DFT results

At the DFT (PBE) level, the (100) SrAg2AlSb surface (I4mm, No. 107) (slab thickness = 8.9 Å) (remark: doubtful) shows a DOS near E_F (about ±0.2 eV) of 0.379 states/eV per atom.

According to DFT (PBEsol), Mg2Zn2SeTe3 (Pm, No. 6) has a ρ of 4.595 g cm⁻³, an average nearest-neighbor distance of 2.604 Å, a unit-cell edge length a of 7.469 Å, a length of lattice vector b of 4.326 Å, a c-axis lattice parameter of 7.585 Å and a cell angle beta (conventional cell) of 109.0 deg.

According to DFT (PBEsol), the (100) ordered K0.6Na0.4Cl surface (Immm, No. 71) (slab thickness = 8.3 Å) has a surface formation energy of 0.29 J/m2.

According to DFT (PBEsol), Si_N in In2AsN (P-4m2, No. 115) (doped with 12.5% silicon) has a DOS near E_F (about ±0.4 eV) of 0.189 states/eV per atom.

According to HSEsol, the (110) sodium lanthanum oxide surface (I41/amd, No. 141) (slab thickness = 10.2 Å) has an electron affinity (EA) of 1.44 eV.

According to DFT (PBEsol), a sheet of Al3In2GaSe6 has a formation energy of -0.59 eV/atom.

At the DFT (PBEsol) level, MgHfRe2Fe2 (Pm, No. 6) shows a DOS near E_F (about ±0.4 eV) of 0.911 states/eV per atom, a spin polarization P close to the Fermi level of -4.86 % and a highest spin moment of any atom of 1.147 Bohr magnetons.

According to DFT (PBE), the (100) surface of ZrO2 (P42/nmc) (9.1 Å film) has an electron affinity (EA) of 2.19 eV. In experiments on ZrO2 (phase not stated), the electron affinity is 2.5 eV.

At the DFT (PBE) level, the (111) surface of Co (Fm-3m) (14.2 Å film) shows a DOS near E_F (about ±0.2 eV) of 1.110 states/eV per atom, a spin polarization P close to the Fermi level of -72.74 % and a highest spin moment of any atom of 1.727 Bohr magnetons.

At the r2SCAN meta-GGA level, Fe_V in Ta2V3Mn (R-3m, No. 166) (1 out of 12) shows a DOS near E_F (about ±0.4 eV) of 0.628 states/eV per atom.

According to DFT (PBEsol), Zr4Co4BiSb3 (P-43m, No. 215) has a formation energy of -0.67 eV/atom.

According to DFT (PBEsol), the (001) VCr2O6 surface (P42/mnm, No. 136) (slab thickness = 8.6 Å) has a highest spin moment of any atom of 2.169 Bohr magnetons.

At the HSE06 hybrid DFT level, GeMg2Se3 (P-3m1, No. 164) shows a calculated band gap of 1.50 eV.

At the DFT (PBEsol) level, the (100) tetragonal rutile vanadium dioxide surface (slab thickness = 4.5 Å) shows a DOS near E_F (about ±0.2 eV) of 0.392 states/eV per atom, a spin polarization P close to the Fermi level of 97.44 % and a highest spin moment of any atom of 0.764 Bohr magnetons.

According to PW91, the (0001) AuAg3 surface (P63/mmc, No. 194) (slab thickness = 9.6 Å) (remark: doubtful) has a DOS near E_F (about ±0.2 eV) of 0.196 states/eV per atom.

At the DFT-LDA level, Y2ScInN4 (R-3m, No. 166) shows a frequency of the lowest Γ-point optical mode (negative values denote imaginary frequencies) of 96.62 cm^-1.

According to SevenNet-l3i5+D3(BJ) (machine-learned potential), tetragonal YOCl (P4/nmm) has a formation energy of -3.20 eV/atom. In the lab, YOCl (P4/nmm) shows a formation enthalpy of -1005 kJ/mol (powder, 298 K, solution calorimetry in 4 N HCl).

At the PET-MAD-S 1.6 (machine-learned potential) level, RhGe (Pnma) shows a volume per atom of 15.3 Å³/atom. Experiment gives RhGe (Pnma) a volume of 15.01 Å³/atom (diffraction).

At the DFT (PBEsol) level, ordered Al0.75In0.25 (Pm-3m, No. 221) shows a volume per atom of 18.6 Å³/atom.

According to DFT-LDA, the (100) surface of Cd4ZnS3Se2 (Imm2) (8.2 Å film) has an electron affinity (EA) of 4.36 eV.

According to DFT (PBE), Ba6Sr6Pb4S3O (Fmm2, No. 42) (remark: doubtful: the cell and its end members may not have kept one structure) has a ΔH_mix relative to Ba3Sr3Pb2O2 (P-4m2) and Ba3Sr3Pb2S2 (P-4m2) of 7.572 meV/atom.

At the DFT (PBEsol) level, indium fluoride (R-3c, No. 167) shows a calculated maximum bandgap in the neighbourhood of the Fermi energy of 4.115 eV and a calculated HOMO-LUMO energy gap ΔE_HL of 4.115 eV. When it is measured, the band gap is 8.2 eV.

At the DFT (PBEsol) level, Sn4Se2TeS (C2/m, No. 12) shows a formation energy of -0.39 eV/atom.

According to DFT (PBEsol), a nanosheet of NdLaTe6 has a work function Φ of 5.12 eV.